Computed values

r2SCAN meta-GGA gives rock-salt lanthanum monophosphide (Fm-3m) (remark: doubtful: the gap is so narrow that the bands may be crossed or inverted) a calculated min. direct gap of 0.355 eV.

GW (G0W0 from PBE) predicts that hexagonal boron nitride (-1.5% equibiaxial strain in (0001), other strain components zero) has a calculated min. direct gap of 5.162 eV. As measured, BN (hexagonal (h-BN), P63/mmc) has a smallest direct gap of 6.4 eV (film, 300 K, photocurrent spectroscopy).

DFT-LDA predicts that YGe2SbTe5 (P3m1) has a calculated min. direct gap of 0.415 eV.

GW (G0W0 from PBE) gives GaAl2BN4 (P3m1) a calculated min. direct gap of 4.711 eV.

PBE+D3(BJ) gives AlBNP (P-6m2) (uniaxial strain ∥ [11-20]: +1%) a calculated min. direct gap of 0.473 eV.

DFT (PBEsol) predicts that GeSnSi4N8 (P1) (-1.2% uniaxial strain along [100]) has a calculated min. direct gap of 2.891 eV.

r2SCAN meta-GGA gives Si3Ge2Sn (P3m1) a calculated min. direct gap of 0.465 eV.

HSE06 hybrid DFT gives MgCuP (Pnma) (+3% shear, axes [100] and [001]) a calculated min. direct gap of 1.438 eV.

HSE06@PBE predicts that InAlSe3 (C2/m) (uniaxial strain ∥ [100]: +1.5%) has a calculated min. direct gap of 0.841 eV.

RPBE gives InAlO3 (P6_3/mmc) a calculated min. direct gap of 2.375 eV.

HSE06@PBE gives Cd5ZnS5Se (P3m1) (at 0.5 GPa) a calculated min. direct gap of 1.628 eV.

DFT-LDA predicts that K2Na2OI2 (I4/mmm) (at 4 GPa) has a calculated min. direct gap of 1.464 eV.

revPBE+D3(BJ) predicts that rhombohedral AgBiSe2 (R-3m) (remark: doubtful: the gap is so narrow that the bands may be crossed or inverted) has a calculated min. direct gap of 0.803 eV.

HSE06 hybrid DFT predicts that a sheet of InSe (+1% biaxial strain in its plane) has a calculated min. direct gap of 2.094 eV.

HSE06@PBE predicts that ordered Ga0.5Al0.5As0.5Sb0.5 (R3m) has a calculated min. direct gap of 1.040 eV.

DFT (PBEsol) predicts that hafnium germanate (HfGeO4) (P321) (at 0.5 GPa) has a calculated min. direct gap of 3.749 eV.

HSE03 predicts that SrCaAsI (Pmm2) (-0.5% isotropic strain within the (001) plane) has a calculated min. direct gap of 1.526 eV.

r2SCAN meta-GGA predicts that Cd5HgS3Te3 (P3m1) (remark: doubtful: the gap is so narrow that the bands may be crossed or inverted) has a calculated min. direct gap of 0.072 eV.

DFT-LDA predicts that trimagnesium diphosphide (Mg3P2) (Pn-3m) (-1.5% isotropic strain within the (111) plane) has a calculated min. direct gap of 1.002 eV. In experiments on unstrained Mg3P2 (Ia-3), the band gap is 1.6 eV (approximate value).

PW91 predicts that BIT (Bi4Ti3O12) (C2/m) has a calculated min. direct gap of 2.447 eV.

HSE06@PBE predicts that ordered Si0.75Ge0.25O2 (C2) has a calculated min. direct gap of 6.550 eV.

DFT (PBE) predicts that cubic cesium lead tribromide has a calculated min. direct gap of 1.792 eV.

DFT (PBEsol) gives galena (PbS) (Fm-3m) a calculated min. direct gap of 0.327 eV. Measurements on it find a smallest direct gap of 0.41 eV (rocksalt, 300 K).

GW (G0W0 from PBE) predicts that wurtzite zinc telluride has a calculated min. direct gap of 2.301 eV. In experiments on ZnTe (P63mc), the band gap is 2.3 eV (nanostructure, micro-photoluminescence of single nanowires at room temperature).